Calculated properties

zinc-blende ClCu, point defect Se_Cl, 1 in 16 | r2SCAN meta-GGA | lattice constant a: 5.372 Å | mean distance from the doped site to its 4 nearest neighbours: 2.283 Å | change in volume per atom: 0.805 %
ordered SnS1.5Te0.5 (#156), point defect Te_Sn× (next to 3 S and 3 Te), 24-atom cell | r²SCAN+D3(BJ) (remark: doubtful) | density of states within about 0.4 eV of the Fermi level: 0.171 states/eV per atom
BrPPt (#156), point defect Ge_P, 1 in 9 | rev-vdW-DF2 | density of states within about 0.4 eV of the Fermi level: 0.208 states/eV per atom
ordered Cs0.5Rb0.5H (#166), (11-20)-oriented surface, 4.3 Å film | DFT (PBEsol) | distance between the film's outermost nuclei: 2.309 Å | shortest distance between two atoms: 2.706 Å
1T-PtS2, 2D sheet, 1 layer | rev-vdW-DF2 | ionization energy: 6.56 eV
ordered In0.75Ga0.25P0.5As0.5 (#38), point defect As_In× (site 1 of 2), 32-atom cell, from the pure elements | DFT (PBE) (remark: doubtful: it includes the strain energy of another functional's geometry) | defect formation energy: 1.47 eV
Ag (#225), point defect Au_Ag, 1 in 27 | DFT (PBE) (remark: doubtful) | density of states within about 0.4 eV of the Fermi level: 0.287 states/eV per atom
ZrOS (P213) | r2SCAN meta-GGA | volume: 15.6 Å³/atom; vs expt.: volume = 15.40 Å³/atom (diffraction)
GaAlNP (R3m), Ge substituting for Al, 1 in 7 | PET-OMat-S (machine-learned potential) | substitution energy: 1.41 eV
Hf2S3Se3Ti (#8), 2D sheet, 2 layers | HSE06 hybrid DFT | calculated smallest direct gap: 1.032 eV
ordered ScIn0.5Ga0.5O3 (#146) | DFT-LDA | volume: 11.1 Å³/atom
ordered Ta0.5Nb0.5Al3 (#12), point defect In_Al (next to 8 Al, 2 Nb and 2 Ta), 1 in 36 | r2SCAN meta-GGA | density of states within about 0.4 eV of the Fermi level: 0.143 states/eV per atom
rutile F2Zn (#136), (110)-oriented surface, 13.6 Å film | DFT (PBEsol) (remark: doubtful: it includes the strain energy of another functional's geometry) | surface energy: 0.45 J/m2
GaIn2N6Sc3 (#156) | DFT (PBE) | volume: 14.5 Å³/atom
CdO3Zn2 (#156), (11-20)-oriented surface, 10.1 Å film | PBEsol+D3 | electron affinity: 4.86 eV
h-BN-type MgO, (11-20)-oriented surface, 5.2 Å film | PBE+D4 | electron affinity: 2.28 eV; vs expt.: MgO (Fm-3m): electron affinity = 1 eV
CoNi2Si6 (#71), (100)-oriented surface, 5.7 Å film | r2SCAN meta-GGA (remark: doubtful: it includes the strain energy of another functional's geometry) | surface energy: 1.73 J/m2
α-quartz SiO2 (P3121), (0001) surface, 9.1 Å film | r2SCAN meta-GGA (remark: doubtful: it includes the strain energy of another functional's geometry) | surface energy: 2.57 J/m2; vs expt.: SiO2 (quartz, P3121): mean surface energy = 0.78 J/m² (powder)
ordered Sn0.5Si0.25Ge0.25O2 (#44) | PBE0@PBE | calculated band gap: 4.25 eV
GeLu2TiO6 (R3) | MACE-MPA-0 (machine-learned potential) | elastic constant C44: 63.32 GPa | highest zone-centre vibration of the computed cell: 644.3 cm⁻¹
InGaS3 (R3c), (11-20) surface, 6.4 Å film | DFT (PBEsol) | calculated smallest direct gap: 1.099 eV; vs expt.: bulk InGaS3 (P61): band gap = 2.73 eV (imaging spectroscopic ellipsometry)
Al2Ga (#12) | SevenNet-l3i5 (machine-learned potential) | volume: 17.2 Å³/atom
Sb2Te3 (#166), 2D sheet, 2 layers | HSE06+D3(BJ) | calculated band gap: 0.63 eV; vs expt.: bulk Sb2Te3 (R-3m): band gap = 0.28 eV
SSe4Sn3Te, 2D sheet | SCAN (remark: doubtful) | electron affinity: 5.17 eV